We ran PBEsol on Ir7Os [#225] and found that its mean atomic volume is 14.0 Å³ per atom. We ran HSE06 on AgCl2Na [#115] and found that its theoretical lowest direct bandgap is 3.849 eV. We ran r2SCAN+D3(BJ) on HfSe6SnZr [#149] (biaxially strained by -0.5% in the (0001) plane) (remark: without LO-TO splitting) and found that its highest optical phonon frequency at Γ is 244 cm^-1. When GeSi [#194] is calculated with r2SCAN, the mean atomic volume is 17.8 Å³ per atom. We ran r2SCAN on InNi4Sn7 [#215] and found that its mean atomic volume is 19.9 Å³ per atom. We ran PET-OMAD-S (machine-learned potential) on delafossite AgAlO2 [#166] ([1-100] axis strained uniaxially by -0.75%) and found that its strain energy Es is 0.550 meV atom⁻¹ and its σ (uniaxial, tension positive) is -2.094 GPa. We ran HSE06+D3 on O2S [#4] (6 GPa) (remark: without LO-TO splitting) and found that its highest optical phonon frequency at Γ is 1330 cm^-1. Measurements on O2S (Aea2) at ambient pressure find a highest zone-centre phonon of 1322 cm⁻¹ (infrared absorption). When In2RbSe4Tl [#187] (biaxially strained by -1% in the (10-10) plane) is calculated with r2SCAN, the mean atomic volume is 27.7 Å³ per atom.